First-principles data

We ran MACE-MPA-0 (machine-learned potential) on Cu1 O3 Ta1 [R-3c, #167] and found that its formation energy per atom is -2.14 eV/atom.

When ordered Cd0.5Zn0.5SnO3 [R3, #146] is calculated with SevenNet-0 (machine-learned potential), the formation energy per atom is -1.50 eV/atom.

We ran PET-OMAD-S (machine-learned potential) on Bi1 Na1 S2 [P-6m2, #187] and found that its formation energy per atom is -0.44 eV/atom.

When Ge3 Pd5 Ru1 [Amm2, #38] is calculated with r²SCAN, the formation energy per atom is -0.41 eV/atom.

We ran PBE+U on Gd4 Mg1 Rh1 [F-43m, #216] and found that its formation energy per atom is -0.34 eV/atom.

When Ge1 Ni1 Pt1 Si1 [Pmn2_1, #31] is calculated with PET-OMat-S (machine-learned potential), the formation energy per atom is -0.46 eV/atom.

We ran GGA-PBEsol on Hf1 O2 [P3_221, #154] and found that its formation energy per atom is -3.28 eV/atom. In experiments on Hf1 O2 (phase not stated), the formation enthalpy is -1120 kJ/mol (298 K).

When Zr4HfN5 [R-3m] is calculated with GGA-PBEsol, the formation energy per atom is -1.97 eV/atom.

When ordered Hf0.5Zr0.5GeSe4 [C222, #21] is calculated with GGA-PBEsol, the formation energy per atom is -0.53 eV/atom.

We ran r²SCAN on Mn1 Zn1 [Pm-3m, #221] (remark: doubtful) and found that its formation energy per atom is -0.10 eV/atom.

We ran GGA-PBEsol on ordered In0.5Al0.5P0.5Sb0.5 [P3m1, #156] and found that its formation energy per atom is -0.18 eV/atom.

We ran LAK on CaPbSn2Se6 [P4/mmm] (remark: doubtful: it includes the strain energy of another functional's geometry) and found that its formation energy per atom is -0.24 eV/atom.

When CuAu-ordered Ga0.5Al0.5N is calculated with SCAN (remark: doubtful: it includes the strain energy of another functional's geometry), the formation energy per atom is -1.16 eV/atom.

When Nb1 Se4 Y1 [P-4m2, #115] is calculated with GGA-PBEsol, the formation energy per atom is -0.92 eV/atom.

We ran GGA-PBE on In3 Ni2 [P-3m1, #164] and found that its formation energy per atom is -0.17 eV/atom. When In3 Ni2 (P-3m1) is measured, the formation enthalpy is -104 kJ/mol (at 298 K).

When ScV5Si5 [C2/m] is calculated with GGA-PBE, the formation energy per atom is -0.61 eV/atom.

When Hf3Ti3CN5 [P2/m] is calculated with GGA-PBEsol, the formation energy per atom is -1.78 eV/atom.

When W2NbS4Se2 [Cm] is calculated with PET-OMat-S (machine-learned potential) (remark: doubtful: it includes the strain energy of another functional's geometry), the formation energy per atom is -0.79 eV/atom.

When Ag6Cl5I [Cmmm] is calculated with GGA-PBEsol, the formation energy per atom is -0.39 eV/atom.

We ran MACE-MPA-0 (machine-learned potential) on Al2 Ca1 O6 Zr1 [R32, #155] and found that its formation energy per atom is -3.18 eV/atom.

We ran rev-vdW-DF2 on Ni1 Pt3 Te4 [R3m, #160] and found that its formation energy per atom is -0.27 eV/atom.

When C3 Ge1 Si4 [Amm2, #38] is calculated with PET-MAD-S 1.6 (machine-learned potential), the formation energy per atom is 0.15 eV/atom.

We ran PET-MAD-S 1.6 (machine-learned potential) on C1 Hf1 N1 Zr1 [R3m, #160] and found that its formation energy per atom is -1.60 eV/atom.

We ran GGA-PBE on Sc3InAl2N6 [P4mm] and found that its formation energy per atom is -1.15 eV/atom.